Simulation summary

| formula | symmetry | system | method | cell volume per atom [Å³/atom] | experiment |
|---|---|---|---|---|---|
| Nb2O5 | No. 65 | [100] axis strained uniaxially by -0.8% | SevenNet-0 (machine-learned potential) | 14 | unstrained Nb2O5 (C2/c): volume = 11.91 Å³/atom (diffraction) |